CsAg2I3 (Pnma): calculated and measured properties

Volume. Calculations give 41.1 Å³/atom with r2SCAN meta-GGA, 38.51 Å³/atom with r2SCAN+rVV10 and 42.93 Å³/atom with PBE0. In the lab it is 39.52 Å³/atom (diffraction).